C6H4BF3N2Se (P-1): theory against experiment

Volume
- calculated, r2SCAN+rVV10: 11.21 Å³/atom
- measured: 11.80 Å³/atom (296 K, diffraction)